DFT results

Ca8In2Bi (space group No. 12) by DFT-r2SCAN -> net spin moment (with spin-orbit coupling) 0.39 μB per formula unit
CaAg3Ga2 (space group No. 191) by DFT-r2SCAN -> formation energy -0.23 eV/atom
Sc2Sn (space group No. 62) by DFT-r2SCAN -> plasma frequency 1.81 eV, rms Fermi velocity 2.00 ×10⁵ m/s, resistivity times mean free path 33.0 ×10⁻¹⁶ Ω m², lowest plasma frequency 1.22 eV, highest plasma frequency 2.14 eV, resistivity times mean free path along best axis 24.6 ×10⁻¹⁶ Ω m²
Y5Ru4Pd (space group No. 123) by DFT-r2SCAN -> interband ε2 (3 eV) 11, interband ε2 (5 eV) 9.5
Hf3SnB (space group No. 63) by DFT-r2SCAN (remark: metallic, and in good metals electrons carry most of the heat) -> bulk over shear modulus 1.54, longitudinal sound speed 4.59 km/s, transverse sound speed 2.71 km/s, mean sound speed 3.00 km/s, Debye temperature 335 K, minimum lattice thermal conductivity 0.78 W/(m K)
Rb2Tl2S3 (space group No. 12) by r2SCAN+rVV10 shifted to the HSE06 gap -> onset of direct absorption at 10 per μm 1.35 eV, efficiency of an ideal solar cell 0.5 μm thick by direct absorption 23.7 %
Sr6Ag5Sn (space group Cmmm) by DFT-r2SCAN -> states at the Fermi level per eV per atom of its element (Sr 4d) 0.68, states at the Fermi level per eV per atom of its element (Ag 4d) 0.026, states at the Fermi level per eV per atom of its element (Sn 5s) 0.026, states at the Fermi level per eV per atom of its element (Sn 5p) 0.57
Ca2InMoO6 (space group No. 12) by r2SCAN+U -> volume 12.5 Å³/atom
Ca4Au5Si3 (space group No. 8) by DFT-r2SCAN (remark: metallic, and in good metals electrons carry most of the heat) -> bulk over shear modulus 2.10, longitudinal sound speed 4.02 km/s, transverse sound speed 2.17 km/s, mean sound speed 2.42 km/s, Debye temperature 263 K, minimum lattice thermal conductivity 0.62 W/(m K)
Ru3Rh (space group P-6m2) by DFT-r2SCAN -> formation energy 0.00 eV/atom
YPa2O6 (space group No. 71) by DFT-r2SCAN -> calculated whole band gap of the insulating spin 3.98 eV
SrLaNi8B2 (space group No. 191) by DFT-r2SCAN -> elastic constant (C11) 243 GPa, elastic constant (C12) 99.0 GPa, elastic constant (C13) 94.3 GPa, elastic constant (C33) 280 GPa, elastic constant (C44) 65.0 GPa
Er5Tl3 (space group No. 193) by DFT-r2SCAN -> reflectance (450 nm) 45 %, reflectance (550 nm) 56 %, reflectance (633 nm) 51 %, reflectance (650 nm) 51 %
C5H3AgN6 (space group No. 14) by r2SCAN+rVV10 -> volume 10.2 Å³/atom [measured: volume = 10.72 Å³/atom (273 K, diffraction)]
C7H7BO3 (space group No. 9) by r2SCAN+rVV10 -> electron density of states mass 6.6 m_e, effective density of conduction states at 300 K 4.2e+20 per cm³, distance to the next conduction band 0.20 eV, hole mass 3.8 m_e, hole density of states mass 5.4 m_e, effective density of valence states at 300 K 3.1e+20 per cm³
AgMgTe2 (space group No. 38) by r2SCAN+rVV10 -> volume 26.4 Å³/atom